DFT results

Formula; Space group; Case; Theory; Result; measured
(20-21) trigonal SrIr₂P₂ surface; P3₂21; -; r2SCAN; work function φ 3.82 eV; -
(1-20) triclinic Mg₆Ni surface; P-1; nonmagnetic calculation; r2SCAN; work function φ 3.82 eV; -
ZrCoSn; P-62m; -; r2SCAN; total magnetic moment per atom 0.00 μB per atom; -
rhombohedral Ca₂BiInO₆; R3; -; r2SCAN; "D_calc 6.09 g/cm3; formation energy with respect to competing phases 20 meV per atom; atomisation energy per atom 4.74 eV per atom"; -
Ti3NbC; C2/m; -; r2SCAN; bulk modulus 153 GPa; -
half-Heusler ZrIrAs; F-43m; -; the RPA on a second structure type (on r2SCAN's orbitals); ΔE_RPA (ZrBeSi-type phase − this phase) 231 meV per atom; -
Ti3Co5; Cmmm; -; r2SCAN; bulk modulus 172 GPa; -
Li2TeS3; P21/c; -; r2SCAN; "reaction energy for loss of solid sulfur 0.13 eV per S atom; weight loss as sulfur in the first decomposition step 27.0 %"; -
wurtzite ZnTe; P6₃mc; -; HSE06+D3; average volume per atom 27.6 A^3/atom; volume = 27.59 Å³/atom (diffraction)
chalcopyrite CdGeP2; I-42d; (102) surface; r2SCAN; surface energy per unit area 0.74 J/m²; -
cubic In₈BiAs₇; F-43m; -; HSE06 with spin-orbit coupling; SOC-induced band gap narrowing (HSE06) 0.00 eV; -
Ti6Ga2C; P4/mmm; -; PBEsol; bulk modulus 143 GPa; -
Fe2Al3Si3; P21/c; (100) surface, no spin; r2SCAN; surface energy per unit area 1.61 J/m²; -
SrIr2O6; P-31m; -; r2SCAN+DMFT at 600 K; magnetic-ion PDOS normalized to the total DOS at the poorer DMFT gap edge (0 when the gap is absent or determined by a wide band) 0.00 %; -
γ′-Ni3Al; Pm-3m; -; r2SCAN; "D_calc 7.69 g/cm3; formation energy with respect to competing phases -34 meV per atom; atomisation energy per atom 4.81 eV per atom; density of states at the Fermi level 0.51 per eV per atom"; density = 7.5 g/cm³, cohesive energy = 4.62 eV per atom (L1_2)
triclinic Li₃MoO₄; P-1; -; HSE06; "theoretical minimum vertical gap between the valence and conduction bands 2.09 eV; theoretical band gap in the presence of spin-orbit coupling 1.97 eV"; -